{"formula": "RbAgC₂", "sg": "P4/mmm", "xc": "SOGGA11", "remark": "doubtful: it relaxed to a cell whose proportions differ from the given one's by over 8%", "volume [Å³/atom]": 33.6}
{"formula": "Ti₂MoSe₂Te₄", "sg": "P3m1", "xc": "rev-vdW-DF2", "volume [Å³/atom]": 25.3}
{"formula": "Sc₂GeO₅", "sg": "C2/c", "experiment": "volume 12.69 Å³/atom (diffraction)", "xc": "SG4", "volume [Å³/atom]": 12.6}
{"formula": "Co₄Pd₃Mn₂", "sg": "C2/m", "xc": "DFT-PBEsol", "volume [Å³/atom]": 12.6}
{"formula": "PbMgS2", "sg": "P3m1", "case": "at 8 GPa", "xc": "optB86b-vdW", "volume [Å³/atom]": 24.1}
{"formula": "In₃GaPAs₃", "sg": "P3m1", "case": "-0.75% biaxial strain in the (0001) plane", "xc": "MACE-MPA-0+D3(BJ) (machine-learned potential)", "volume [Å³/atom]": 26.3}
{"formula": "FeSi-type CrGe", "case": "-1.5% uniaxial strain along [111]", "xc": "SevenNet-l3i5 (machine-learned potential)", "volume [Å³/atom]": 13.5}
{"formula": "Hf₆VSb₂", "sg": "P-62m", "case": "at 3 GPa", "xc": "MACE-MPA-0 (machine-learned potential)", "volume [Å³/atom]": 20.6}
{"formula": "LiBiO₂", "sg": "P4/nmm", "experiment": "LiBiO2 (Ibam): volume 14.51 Å³/atom (diffraction)", "xc": "MACE-MPA-0+D3(BJ) (machine-learned potential)", "volume [Å³/atom]": 13.9}
{"formula": "ZnSiO₃", "sg": "R-3c", "experiment": "ZnSiO3 (C2/c): volume 11.05 Å³/atom (diffraction)", "xc": "rigid-ion Morse (force field)", "volume [Å³/atom]": 8.8}
{"formula": "Zn₃S₂Se", "sg": "P6₃mc", "case": "at 2 GPa", "xc": "DFT (LDA)", "volume [Å³/atom]": 19.5}
{"formula": "Ti₆NbAl₅", "sg": "Cmmm", "case": "+1.6% biaxial strain in the (010) plane", "xc": "DFT-r2SCAN", "volume [Å³/atom]": 16.6}